First-principles data

LiAgGa2Se4 [I-4] by r2SCAN+rVV10 → shear modulus G 18 GPa, Young's modulus of elasticity 49 GPa
Cr$_2$Li$_4$Si$_3$O$_{10}$ [#15] by r2SCAN+U → shear modulus G 51 GPa, Young's modulus of elasticity 126 GPa
Co$_6$Y$_{12}$Te [#204] by PBEsol+DMFT at 600 K with a fixed double counting, paramagnetic → energy gap from paramagnetic DMFT 0.0 eV, ratio of the DMFT effective mass to the band mass 1.17, coefficient of the T-linear electronic heat capacity per formula unit in DMFT 43.0 mJ/(mol K²), maximum root-mean-square z component of the instantaneous local moment in DMFT 1.42 μB, largest PM-state long-lived site magnetic moment along one axis calculated with DMFT 0.16 μB
ScV2O4 [I41/amd] by r2SCAN+U → V/N 11.3 Å³/atom
inverse Heusler CoFe$_2$Si [#216] by PBEsol → magnetic moment per atom 1.22 Bohr magnetons per atom [expt.: saturation moment per atom = 1.3 μB (polycrystal, 1.8 K, SQUID magnetometry)]
Mn3Co4Si [Im-3m] by r2SCAN → K$_0$ 221 GPa
GaCo$_5$Mn$_6$ [#156] by r2SCAN → V/N 11.9 Å³/atom
Sc$_5$Sb$_3$S [#193] by r2SCAN → max. atomic moment 0.18 μB, μ_0M_s 0.00 T, magnitude of the spin polarisation P at the Fermi energy 0.00 %, E(lowest non-FM order) − E(FM) -4 meV per magnetic atom
CuPN2 [I-42d] by mBJ → calculated TB-mBJ direct–fundamental bandgap difference ΔE$_g$ 0.21 eV
Ge$_5$Te$_6$ [#166] by r2SCAN → mass density 6.13 g/cm³, E$_{compound}$ − E$_{competing}$ phases 41 meV per atom, cohesive energy (E$_{coh}$) 3.02 eV/atom, DOS(E$_F$) 0.53 per eV per atom
Ga$_2$CaGeN$_4$ [#121] by G0W0 with spin-orbit coupling → calculated energy band gap 3.00 eV
perovskite GaGdO$_3$ by HSE06 → max. atomic moment 6.87 μB, μ_0M_s 0.00 T, E(lowest non-FM order) − E(FM) -1 meV per magnetic atom
TlGe3SbTe5 [R3m] by r2SCAN+rVV10 → magnetic moment per atom 0.00 Bohr magnetons per atom
perovskite URbO$_3$ by HSE06 → calculated energy band gap 3.74 eV
Hg$_2$PbO$_4$ [#12] by r2SCAN → K$_0$ 94 GPa
In$_4$Au$_3$La [#123] by r2SCAN → formation energy -0.55 eV/atom